{"formula": "Rb2CdSe2O6", "sg": "R-3m, no. 166", "xc": "PBEsol", "theoretical VBM–CBM gap [eV]": 3.79, "lab value": "band gap 4.75 eV (powder, UV-vis diffuse reflectance)"}
{"formula": "ordered AlP0.5As0.5", "sg": "R3m, no. 160", "xc": "GW (G0W0 from PBEsol)", "theoretical VBM–CBM gap [eV]": 2.00}
{"formula": "HfZrO4", "sg": "P21/c", "xc": "WC", "theoretical VBM–CBM gap [eV]": 3.70}
{"formula": "BaCO3", "sg": "C2/m", "xc": "PBEsol", "theoretical VBM–CBM gap [eV]": 4.24}
{"formula": "WTiV2O8", "sg": "P2/m, no. 10", "case": "at 2 GPa", "xc": "PBE", "theoretical VBM–CBM gap [eV]": 0.00}
{"formula": "ordered W0.5Mo0.5Te2", "sg": "P-3m1, no. 164", "case": "ε_biax = +1.5% in the (0001) plane", "xc": "GLLB-SC", "theoretical VBM–CBM gap [eV]": 1.04}
{"formula": "ordered In0.5Ga0.5As", "sg": "P3m1, no. 156", "xc": "revPBE", "theoretical VBM–CBM gap [eV]": 0.00, "lab value": "In0.5Ga0.5As (alloy, F-43m): band gap 0.75 eV"}
{"formula": "Bi5Sb3", "sg": "R3m, no. 160", "case": "uniaxial strain ε = +1.6% along [11-20]", "xc": "PBE", "theoretical VBM–CBM gap [eV]": 0.00}
{"formula": "InGaScAlO6", "sg": "Cm", "case": "+2.4% biaxial strain in the (001) plane, other dimensions held", "xc": "PBE0", "theoretical VBM–CBM gap [eV]": 4.95}
{"formula": "ZnGeN2", "sg": "P-6m2, no. 187", "case": "at 1.5 GPa", "xc": "r2SCAN+rVV10", "theoretical VBM–CBM gap [eV]": 0.00, "lab value": "ZnGeN2 (orthorhombic, Pna21) at ambient pressure: band gap 3.3 eV"}
{"formula": "MnPdTe2", "sg": "P-3m1, no. 164", "case": "uniaxial strain ε = -0.5% along [0001]", "xc": "PBE", "theoretical VBM–CBM gap [eV]": 0.00}
{"formula": "ScGe2SbS5", "sg": "P3m1", "xc": "LDA", "theoretical VBM–CBM gap [eV]": 0.74}
{"formula": "MoCo2Al", "sg": "P4/mmm, no. 123", "case": "lattice fixed to that of TiCo2Al", "xc": "r2SCAN", "theoretical VBM–CBM gap [eV]": 0.00}
{"formula": "PbSi2Ge3", "sg": "Cm, no. 8", "case": "+2.25% (100) biaxial strain, out-of-plane dimension fixed", "xc": "PBEsol", "theoretical VBM–CBM gap [eV]": 0.00}
{"formula": "1T-PtSe2", "sg": "P-3m1, no. 164", "xc": "r2SCAN+rVV10", "remark": "doubtful: it relaxed to a cell whose proportions differ from the given one's by over 8%", "theoretical VBM–CBM gap [eV]": 0.00, "lab value": "PtSe2 (1T, P-3m1): band gap 0.62 eV (film, bilayer, scanning tunneling spectroscopy)"}
{"formula": "AlTaO4", "sg": "Pbcn", "case": "+1% uniaxial strain along [010]", "xc": "HSE06@PBE", "theoretical VBM–CBM gap [eV]": 5.27}